Simulation summary

Calculations on β-InSe (+1% uniaxial strain along [11-20]) with RS-DDH yield a theoretical lowest direct band-gap energy E_dir of 1.195 eV. Experiment gives unstrained InSe (P63/mmc) a band gap of 1.34 eV (single crystal, 17 K, optical absorption edge).

With B3LYP, we obtain for cubic FeTiTe [F-43m] a theoretical lowest direct band-gap energy E_dir of 2.954 eV.

Calculations on β-MgCl2 with HSE06+D3(BJ) yield a theoretical lowest direct band-gap energy E_dir of 7.013 eV. As measured, MgCl2 (R-3m) has a band gap of 9.2 eV.

Calculations on TiO2-II with DD-r²SCANH yield a theoretical lowest direct band-gap energy E_dir of 4.391 eV. Measurements on TiO2 (anatase, I41/amd) find a smallest direct gap of 3.5 eV.

Calculations on Cs2AgI [R3m] with B3PW91 yield a theoretical lowest direct band-gap energy E_dir of 2.864 eV.

With HSE06+D3, we obtain for monoclinic PS [C2/c] a theoretical lowest direct band-gap energy E_dir of 3.201 eV.

Calculations on monoclinic ordered In0.25Ga0.75P [Pm] (at 1.5 GPa) with MVS yield a theoretical lowest direct band-gap energy E_dir of 1.915 eV.

With HISS, we obtain for stannite ZnCu2GeS4 [I-42m] (+0.8% uniaxial strain along [001]) a theoretical lowest direct band-gap energy E_dir of 2.378 eV, an energy difference ΔE with respect to the unstrained lattice of 0.246 meV per atom and a uniaxial stress σ (positive in tension) of 0.533 GPa. Experiment gives unstrained ZnCu2GeS4 (stannite, I-42m) a band gap of 2.25 eV (300 K, direct).

With DD-RSH-CAM, we obtain for monoclinic ordered BeHg0.5Zn0.5Se2 [Cm] a theoretical lowest direct band-gap energy E_dir of 2.452 eV.

With HSE12s, we obtain for GeSi3C3Sn [Cm] (+0.5% biaxial strain in the (010) plane) a theoretical lowest direct band-gap energy E_dir of 0.692 eV.

Calculations on hexagonal NaCsS [P-6m2] with SCAN yield a theoretical lowest direct band-gap energy E_dir of 2.349 eV.

Calculations on rhombohedral ordered AgMg0.5Hg0.5F3 [R-3] with HSE06 hybrid DFT yield a theoretical lowest direct band-gap energy E_dir of 3.009 eV.

With r2SCAN meta-GGA, we obtain for tetragonal ScCuSe2 [I-42d] a theoretical lowest direct band-gap energy E_dir of 1.455 eV.

With r²SCAN+SOC, we obtain for orthorhombic ordered In0.75Al0.25P0.25As0.75 [Pmm2] (at 4 GPa) a theoretical lowest direct band-gap energy E_dir of 1.010 eV.

Calculations on Ruddlesden-Popper ZrBa2O4 with evGW@r²SCAN yield a theoretical lowest direct band-gap energy E_dir of 5.456 eV.

With r2SCAN meta-GGA, we obtain for monoclinic SnCdCu2STe3 [Cm] a theoretical lowest direct band-gap energy E_dir of 0.180 eV.